DFT results

According to r²SCAN+U+rVV10, chromium tin selenide (Cr₂SnSe₅) [Cmc2₁, orthorhombic] has a maximum local moment m_max of 3.09 μB, a magnetization of 0.00 T and an energy gain of the FM state over the most stable alternative spin configuration of -6 meV per magnetic atom. According to HSE, potassium ruthenium niobium oxide (K₂RuNbO₆) [Fm3̄m, cubic] has a maximum local moment m_max of 1.53 μB, a magnetization of 0.00 T and an energy gain of the FM state over the most stable alternative spin configuration of -111 meV per magnetic atom. At the r²SCAN level, LiMnSe2 [I41/amd] shows a maximum local moment m_max of 3.95 μB, a magnetization of 0.61 T, a magnitude of the spin polarisation of the Fermi-level density of states of 100 % and an energy gain of the FM state over the most stable alternative spin configuration of 24.4 meV per magnetic atom. At the r²SCAN+rVV10 level, iron chromium telluride (FeCrTe₅) [P2₁/c, monoclinic] shows a maximum local moment m_max of 3.24 μB and an energy gain of the FM state over the most stable alternative spin configuration of -46 meV per magnetic atom. At the r²SCANh level, NaTlRhMo2O3(PO4)3 [P21/m] (remark: the magnetic order is undecided) shows a maximum local moment m_max of 0.44 μB, a magnetization of 0.08 T and an energy gain of the FM state over the most stable alternative spin configuration of 0.0 meV per magnetic atom. According to HSE06+D3, rubidium copper iron chloride (Rb₂CuFeCl₆) [Fm3̄m, cubic] has a maximum local moment m_max of 4.03 μB, a magnetization of 0.00 T and an energy gain of the FM state over the most stable alternative spin configuration of -44 meV per magnetic atom. According to r²SCAN+rVV10, FeScGeSe₅ [Cmce, orthorhombic] has a maximum local moment m_max of 3.48 μB, a magnetization of 0.00 T and an energy gain of the FM state over the most stable alternative spin configuration of -99 meV per magnetic atom. According to r²SCAN, manganese boride (MnB₄) [Pnnm, orthorhombic] has a maximum local moment m_max of 0.74 μB, a magnetization of 0.00 T, a magnitude of the spin polarisation of the Fermi-level density of states of 0.00 % and an energy gain of the FM state over the most stable alternative spin configuration of -15 meV per magnetic atom. At the r²SCAN+U level, barium magnesium vanadium fluoride (BaMgVF₆) [P2₁, monoclinic] shows a maximum local moment m_max of 2.22 μB, a magnetization of 0.00 T and an energy gain of the FM state over the most stable alternative spin configuration of -3 meV per magnetic atom. At the r²SCAN+rVV10 level, MnRh₂O₅H [P6̄m2, hexagonal] (remark: the magnetic order is undecided) shows a maximum local moment m_max of 2.89 μB and a magnetization of 0.00 T. At the r²SCAN level, the Mn-Al-Sn compound MnAl₂Sn [P1̄, triclinic] shows a maximum local moment m_max of 3.36 μB, a magnetization of 0.00 T, a magnitude of the spin polarisation of the Fermi-level density of states of 0.00 % and an energy gain of the FM state over the most stable alternative spin configuration of -70 meV per magnetic atom. According to r²SCAN, the Y-V-Ni compound Y₂V₃Ni [C2, monoclinic] has a maximum local moment m_max of 2.00 μB, a magnetization of 0.00 T, a magnitude of the spin polarisation of the Fermi-level density of states of 0.00 % and an energy gain of the FM state over the most stable alternative spin configuration of -162 meV per magnetic atom. At the r²SCAN+U+rVV10 level, NaFeO(SeO3) [Pbca] shows a maximum local moment m_max of 3.88 μB, a magnetization of 0.00 T and an energy gain of the FM state over the most stable alternative spin configuration of -141.3 meV per magnetic atom. According to r²SCAN, the Sc-Ti-Co-Pd compound ScTiCoPd₅ [P4/mmm, tetragonal] (remark: the magnetic order is undecided) has a maximum local moment m_max of 1.83 μB, a magnetization of 0.14 T and a magnitude of the spin polarisation of the Fermi-level density of states of 58 %. At the r²SCAN+U+rVV10 level, copper oxide (CuO) [P4₂/mmc, tetragonal] shows a maximum local moment m_max of 0.64 μB, a magnetization of 0.00 T and an energy gain of the FM state over the most stable alternative spin configuration of -25 meV per magnetic atom. In the lab, CuO (monoclinic tenorite, AF1 collinear AFM phase, C2/c) shows an ordered moment of 0.68 μB (for Cu, neutron diffraction). According to r²SCAN, cobalt technetium oxide (CoTcO₃) [R3̄, rhombohedral] has a maximum local moment m_max of 2.45 μB, a magnetization of 0.00 T and an energy gain of the FM state over the most stable alternative spin configuration of -195.1 meV per magnetic atom.